DFT results

[Tersoff (force field)] GeSi3 (P-4m2), at 2 GPa: cell volume per atom = 20.2 Å3/atom
[DFT-HSE06] AlAuIrZr (F-43m): cell volume per atom = 16.9 Å3/atom
[DFT-r2SCAN] Sc3InN4 (Pmmm), -2.4% biaxial strain in the (010) plane: calculated smallest valence-to-conduction band gap at the same k-point = 1.121 eV
[DFT-r2SCAN] In4AlGaN4Sb2 (P1): volumetric mass density = 6.464 g/cc, mean nearest-neighbour distance = 2.155 angstrom, lattice parameter along the a axis = 6.352 angstrom, b-axis lattice constant = 6.353 angstrom, unit-cell edge length c = 6.775 angstrom, average distance from the N site to its 4 nearest neighbors = 2.109 angstrom
[DFT-r2SCAN] strontium zincate (SrZnO2) (Pnma): cell volume per atom = 13.7 Å3/atom [experimental value: volume = 13.90 Å³/atom (diffraction)]
[DFT-PBEsol] BrCsO6Pd (P312): static ε_r = 9.0
[DFT-PBEsol] CaCl4Rb2 (I4/mmm): hole effective mass (harmonic mean over directions) = 2.494 m0, shear modulus (VRH average) = 9.37 GPa, E_Hill = 24.34 GPa, C11 = 46.50 GPa, C12 = 4.95 GPa
[SevenNet-l3i5 (machine-learned potential)] NbSi4V3Y4 (I-42m), in the Sc4NbV3Si4 lattice (remark: without LO-TO splitting): highest optical phonon frequency at Γ = 388 cm-1
[HSEsol] BiErPt (F-43m): density of electronic states g(E) within roughly 0.2 eV on either side of the Fermi level = 0.031 states/eV per atom, DOS spin polarization near E_F = -8.05 %, maximum site-projected spin moment = 3.020 μB
[DFT (LDA)] CuTlSe2 (P-4m2): calculated band-gap energy = 0.00 eV
[DFT-PBEsol] cadmium metatantalate (CdTa2O6) (C2/m): bulk modulus B = 116 GPa
[DFT-PBEsol] Al2GaN4Sc (R3m): electron effective mass = 0.52 m0